Simulation summary

orthorhombic Sc<sub>2</sub>PSe in #59 (+1.5% biaxial strain parallel to (001), zero out-of-plane strain) was studied in HSE12, where its calculated band gap equals 0.00 eV. scheelite-type LuVO<sub>4</sub> in #88 was studied in r2SCAN meta-GGA, where its calculated band gap equals 2.90 eV. When LuVO4 (I41/amd) is measured, the band gap is 3.76 eV (optical absorption). Within PBEsol+SOC, CuPt-ordered Ga<sub>2</sub>PAs in #160 is found to have a calculated band gap of 0.89 eV. In experiments on Ga2PAs (alloy, F-43m), the band gap is 2.0 eV (300 K). rhombohedral AuAgCu<sub>2</sub>In in #160 was studied in HSE06 hybrid DFT, where its calculated band gap equals 0.00 eV. monoclinic Zn<sub>2</sub>Si<sub>2</sub>P<sub>3</sub>Sb in #5 (at the lattice parameters of Zn<sub>2</sub>Si<sub>2</sub>P<sub>3</sub>As) was studied in HSE06 hybrid DFT, where its calculated band gap equals 1.39 eV. Within DFT (PBEsol), NdMgPO in R-3m (+0.8% biaxial strain in the (11-20) plane) (remark: doubtful: the gap is so narrow that the bands may be crossed or inverted) is found to have a calculated band gap of 0.07 eV. tetragonal Pt<sub>3</sub>Ni in #123 (+1.6% uniaxial deformation along [001]) was studied in MS-B86bl, where its calculated band gap equals 0.00 eV. Ni3B2 in Immm (+1% uniaxial strain along [001]) was studied in r2SCAN meta-GGA, where its calculated band gap equals 0.00 eV. rhombohedral LiRuBi<sub>2</sub>O<sub>6</sub> in #146 was studied in AM05 (remark: not the ground state), where its calculated band gap equals 0.00 eV. WSb2 in I4/mcm was studied in r2SCAN meta-GGA, where its calculated band gap equals 0.00 eV. Co2Ni7 in P-31m was studied in PBEsol+DMFT, where its calculated band gap equals 0.00 eV. monoclinic Ni<sub>2</sub>Ge<sub>2</sub>TeSe in #4 was studied in r2SCAN meta-GGA, where its calculated band gap equals 0.00 eV. triclinic C<sub>20</sub>H<sub>28</sub>S<sub>4</sub> in #2 was studied in DD-PBE0, where its calculated band gap equals 3.66 eV. monoclinic Ni<sub>4</sub>Mo<sub>3</sub>WO<sub>16</sub> in #5 was studied in HSE06 hybrid DFT, where its calculated band gap equals 2.88 eV. Y3Pt2In3 in P-62m was studied in DFT (PBEsol), where its calculated band gap equals 0.00 eV. Ta2O5 in Cmmm was studied in optB88-vdW, where its calculated band gap equals 2.26 eV. When Ta2O5 (phase not stated) is measured, the band gap is 4.0 eV (approximate).